Calculated properties

With HSEsol, we obtain for Rb₂NaGaAs₂ (Ibam, No. 72) a volume of 28.5 Å³/atom.
Calculations on Sr₂CrOsO₆ (R-3, No. 148) with r2SCAN yield an energy given off on taking up CO2 of 1.33 eV per molecule and a mass that the first step takes up as CO2 of 11.4 %.
Calculations on Tl₂Ba₂Se₃ (R-3m, No. 166) with r2SCAN+rVV10 yield a shear modulus of 17 GPa and a Young's modulus of 44 GPa.
With the Hubbard-I limit (on PBEsol, with multiplets scaled to measurement), we obtain for EuRh2Sb (Cmcm) a f ion's valence in the Hubbard-I limit of 3 and an energy to bring an electron from the filled bands into the f shell, in the Hubbard-I limit of 0.1 eV.
Calculations on Fe₂CrO₃F₃ (P-3, No. 147) (transition: Curie) with r2SCAN+U fit to orders yield a Curie-Weiss temperature by the fit to orders of -582 K.
With PBE, we obtain for double perovskite LiBa₂OsO₆ a formation energy of -2.06 eV/atom.
With r2SCAN, we obtain for LiCaAgC₄ (P1, No. 1) a formation energy of 0.24 eV/atom.
With r2SCAN, we obtain for GdMgIn (P-62m, No. 189) a bulk modulus of 56 GPa.
With r2SCAN, we obtain for LiLaAu₄O₈ (I-4, No. 82) a formation energy of -1.11 eV/atom.
Calculations on CuHfTa₂S₆ (P6₃/mcm, No. 193) with r2SCAN+rVV10 yield a magnetic moment of 0.11 μB/atom.
Calculations on HfSnSeS2 (Pnma) with r2SCAN yield a density of 5.67 g/cm³, an energy above competing phases of 17 meV/atom and a cohesive energy of 4.86 eV/atom.
With r2SCAN, we obtain for FeGa3O6 (Pm) a density of 5.38 g/cm³, an energy above competing phases of 81 meV/atom and a cohesive energy of 4.93 eV/atom.
With r2SCANh, we obtain for ZnBeGe2N4 (Amm2) a theoretical band gap of 3.01 eV.
Calculations on CoAlSb2Se6 (P21/m) with r2SCAN+rVV10 (remark: without LO-TO splitting) yield a highest zone-center phonon of 336 cm-1.
With PBE, we obtain for Ta₂WOs₅B₂ (P4/mbm, No. 127) a theoretical band gap of 0.00 eV.
Calculations on PdIn₃ (Cmcm, No. 63) with r2SCAN yield a density of 8.63 g/cm³, an energy above competing phases of 47 meV/atom, a cohesive energy of 3.16 eV/atom and a states at Fermi level of 0.29 per eV per atom.